Simulation summary

AlB2-type UB2 / vdW-DF2 / U spin moment 0.92 μ_B
USi3 (No. 221) / DFT-PBE / U spin moment 0.00 μ_B
USi2 (No. 141) / PBE0 / U spin moment 2.34 μ_B
UB4 (No. 127) / r²SCAN+D3 / U spin moment 1.79 μ_B
tetragonal U3Si / revPBE+D3 / U spin moment 0.00 μ_B
UAs2 (No. 129) / revPBE / U spin moment 1.54 μ_B [observed: ordered moment 1.6 μB (tetragonal, for U, neutron diffraction)]
URu2Si2 (I4/mmm) / MS2 / U spin moment 1.91 μ_B [observed: ordered moment 0.03 μB (CeCu2Si2 type, for U)]
uraninite (UO2) / r²SCAN+D3 / U spin moment 1.66 μ_B [observed: ordered moment 1.74 μB (fluorite, for U)]
AuCu3-type UAl3 / DFT-PBE / U spin moment 2.04 μ_B
rock salt UO / revTPSS / U spin moment 1.50 μ_B
NaCl-type UN / r²SCAN0 / U spin moment 1.78 μ_B [observed: ordered moment 0.75 μB (rocksalt, for U, neutron diffraction)]